Calculated properties

HfV2WO10 (P4), neutral oxygen vacancy (next to 1 V), supercell size: 28 atoms
functional: DD-RSH-CAM
remark: doubtful
theoretical widest gap near the Fermi level: 3.938 eV

silicon monotelluride (Cmc21), 2D form, layer number N = 1
functional: optPBE-vdW
cleavage energy: 0.3 J/m2

TiHf2C2N (P3m1), neutral titanium vacancy, pure-element reservoirs, 24-atom supercell
functional: r2SCAN+SOC
formation energy: 6.6 eV

Ti6CN2(001) surface (P42/mnm), t_film = 9.1 Å
functional: r2SCAN+D3(BJ)-ATM
theoretical band gap: 0.0 eV

ScPt7 (Fm-3m), gold at the platinum position (next to 10 Pt and 2 Sc), substitution level 1/28
functional: rMS-RPBEl
density of states within about 0.4 eV of the Fermi level: 0.928 states/eV per atom

Hf5NbRu6(001) surface (Immm), t_film = 13.6 Å
functional: HSE06
work function: 4.4 eV

MgSnP(100) surface (P4/nmm), t_film = 13.1 Å
functional: HSE06
remark: doubtful
density of states within about 0.2 eV of the Fermi level: 0.234 states/eV per atom

cubic BAs (F-43m)
functional: LAK
onset of strong absorption (10 per μm): 3.679 eV
reflectance at 589 nm: 26.43 %
refractive index at 589 nm: 3.116
extinction coefficient at 589 nm: 0.000
refractive index at 193 nm: 3.010
extinction coefficient at 193 nm: 4.379
measured: refractive index 3.29 (at 657 nm, Fabry-Perot interference)

UMoC2(001) surface (Pnma), t_film = 16.5 Å
functional: PBEsol
work function: 4.8 eV

Ca2Zn11CuGe4 (I4/mmm)
functional: PBEsol
density of states within about 0.4 eV of the Fermi level: 0.230 states/eV per atom
highest zone-centre vibration of the computed cell: 251.0 cm⁻¹
energy of mixing from CaCu6Ge2 and CaZn6Ge2 in the P4/mmm structure: -17.26 meV/atom

Ni6Co3Cu2Al (Immm)
functional: r2SCAN
magnetic moment: 0.7 μB/atom

V12CuGe3 (Pmmm), neutral Cu-on-V antisite (site 3 of 5), 32-atom cell
functional: GAM
density of states within about 0.4 eV of the Fermi level: 1.224 states/eV per atom